Computed values

In the lab, unstrained CeO2 (Fm-3m) shows a volume of 13.19 Å³/atom (295 K, diffraction).
Task: estimate the PBE+D3 result for ceria (ceric oxide) (space group Fm-3m, no. 225) (under biaxial strain of +0.5% in the (111) plane).
Answer: volume 13.5 Å³/atom